mBEEF run on SnPb3S3Se [Pmmm] finished: volume = 26.9 Å³ per atom
HSE06 hybrid DFT run on BaCaOS [P6_3mc, No. 186] finished: calculated smallest direct gap = 4.540 eV, shear modulus (Hill average) = 20.07 GPa, Young's modulus (Hill average) = 53.16 GPa, elastic constant C11 = 76.17 GPa, elastic constant C12 = 37.85 GPa, elastic constant C13 = 39.75 GPa
rVV10 run on TiSn3SSe7 [P3m1] finished: elastic constant C44 = 8.95 GPa, Poisson's ratio (Hill average) = 0.281
PET-OMAD-S (machine-learned potential) run on Re3Sn [Pm-3n, No. 223] (remark: doubtful: the cell is unstable against strain in DFT) finished: elastic constant C11 = 446.4 GPa, elastic constant C12 = 193.8 GPa, elastic constant C44 = -36.61 GPa
PBEsol on HSE06 bands + spin-orbit coupling run on C2In4SSe [I-4, No. 82] finished: electron mobility at 300 K (mean over directions) = 1411 cm²/(V s), electron mobility at 300 K (in the basal plane) = 1443 cm²/(V s), electron mobility at 300 K (along c) = 1348 cm²/(V s), hole mobility at 300 K (mean over directions) = 67.32 cm²/(V s), hole mobility at 300 K (in the basal plane) = 73.02 cm²/(V s), hole mobility at 300 K (along c) = 55.92 cm²/(V s)
TASK run on BiAlO3 [R3c], on the lattice of InAlO3 finished: calculated band gap = 4.09 eV
HISS run on Sr2Ga3Al [P-6m2] finished: volume = 26.4 Å³ per atom
DFT (PBEsol) run on NbCuNi6 [Cmmm], -2% biaxial strain in the (001) plane finished: volume = 11.0 Å³ per atom
HSE06+D3(BJ) run on NbSe2Te2Zr [P2/m, No. 10] finished: lowest optical phonon at the zone centre (negative if imaginary) = 103.5 cm⁻¹
PBEsol+DMFT run on CrB-type BV, under biaxial strain of -1.2% in the (100) plane finished: largest lasting moment of a d shell in the paramagnet = 0.000 μB, largest instantaneous moment of a d shell = 1.761 μB, mass enhancement of the quasiparticles = 1.176
rMS-RPBEl run on BMg3N3 [P4/mmm, No. 123], under biaxial strain of +1.5% in the (001) plane finished: calculated smallest direct gap = 0.502 eV
B1WC run on HgAl2Se4 [P-42m] finished: volume = 25.1 Å³ per atom [measured: HgAl2Se4 (I-4): volume = 24.99 Å³/atom (diffraction)]
MACE-MPA-0 (machine-learned potential) run on Na2LiRhCl6 [R3], -0.8% uniaxial strain along [0001] finished: energy relative to the unstrained cell = 0.140 meV/atom, uniaxial stress, positive in tension = -0.224 GPa
optB88-vdW run on AlS4W [C2/m, No. 12] finished: density of states within about 0.4 eV of the Fermi level = 0.163 states/eV per atom
SevenNet-l3i5 (machine-learned potential) run on Ge2Se3TeY6 [C2, No. 5] finished: bulk modulus = 61 GPa
MACE-MPA-0 (machine-learned potential) run on CdO4Zn3 [Pmmm, No. 47] finished: bulk modulus = 157 GPa